When the (11-20) surface of AlB2-type ScZn₂ (slab thickness = 8.6 Å) is calculated with PBEsol, the electronic DOS in a window of about ±0.2 eV centered on the Fermi energy is 1.111 states/eV per atom.
We ran r2SCAN on a slab model of the (001) surface of Co2 Ni2 Pt1 (film thickness ca. 8 Å, Miller indices {110} in the underlying tetragonal lattice, Mn substitution at the outermost Co positions) and found that its electronic DOS in a window of about ±0.2 eV centered on the Fermi energy is 0.748 states/eV per atom, its degree of spin polarisation around EF is -61.15 % and its maximum site-projected spin moment is 4.192 μB.
We ran LDA on antimony sulfide (P2₁/c) and found that its calculated maximum bandgap in the neighbourhood of the Fermi energy is 1.404 eV and its calculated E_gap (HOMO-LUMO) is 1.404 eV. Experiment gives Sb2S3 (orthorhombic stibnite, Pnma) a band gap of 1.7 eV (single crystal, optical absorption).
When the (001) surface of Ir1 Rh8 (I4/mmm) (slab thickness = 7.6 Å) is calculated with PBEsol, the surface energy γ is 2.98 J/m2.